DFT results

Calculations on ZrPdPtGe2 in I-4m2 with PET-OMAD-S (machine-learned potential) yield a ΔH_f of -0.62 eV/atom.
Calculations on SrSbO₂Br in P2₁/m with MACE-MPA-0 (machine-learned potential) yield a ΔH_f of -2.15 eV/atom.
With r²SCAN, we obtain for Heusler MnCo₂Sn a net magnetic moment μ of 1.30 μ_B/atom. Experimentally, it has a saturation moment per atom of 1.27 μB (saturation magnetisation).
Calculations on PtCu₃ in R3̄m with OFR2 yield a computed electronic band gap of 0.00 eV. In experiments on PtCu3 (disordered fcc (A1), Fm-3m), the band gap is 0 eV (metallic, no gap).
Calculations on YBiIn₂O₆ in P6̄m2 ((2,2) superlattice) with r²SCAN yield a ΔH_f of -2.19 eV/atom.
With GLLB-SC, we obtain for ZnGePSb in Cc an electron effective mass m* of 0.05 m0.
Calculations on Au₃CuIn in P3m1 with r²SCAN-L (remark: doubtful: it includes the strain energy of another functional's geometry) yield a ΔH_f of 0.00 eV/atom.
With HSE12s+SOC, we obtain for AgIn in Pnma a computed electronic band gap of 0.00 eV.
Calculations on Ba₂Cu₂BiAs in P6̄m2 ((1,1) superlattice) with HSE (remark: doubtful: it includes the strain energy of another functional's geometry) yield a ΔH_f of -0.80 eV/atom.
Calculations on CrWB₈ in Pmn2₁ ((2,2) superlattice) with r²SCAN yield a calculated density of 6.692 g/cc, an average distance from each atom to its closest neighbor of 1.836 angstrom, an a of 2.923 angstrom, a b lattice parameter of 11.24 angstrom, a cell parameter along the c axis of 4.866 angstrom and an average distance d_avg from Cr to the 12 nearest atoms of 2.194 angstrom.
With SevenNet-0 (machine-learned potential), we obtain for NbVMoAl in Ama2 a mean atomic volume of 15.7 Å^3/atom.
Calculations on HfCrCu6 in P4/mmm (1 + 1 superlattice) with PET-OMat-S (machine-learned potential) yield a ΔH_f of 0.16 eV/atom.
Calculations on HfNi₂Si₂ in I4/mmm with GGA-PBEsol yield a ΔH_f of -0.83 eV/atom.
Calculations on tetragonal lanthanum fluoroselenide with HSE yield a mean atomic volume of 20.5 Å^3/atom.
Calculations on AuO in C2/m with vdW-DF-C09 yield a mean atomic volume of 14.0 Å^3/atom.
Calculations on ordered Ba₀.₅Sr₀.₅NiSn in Cm ((1,1) superlattice) with OFR2 yield a density of electronic states g(E) within roughly 0.4 eV on either side of the Fermi level of 0.580 states/eV per atom.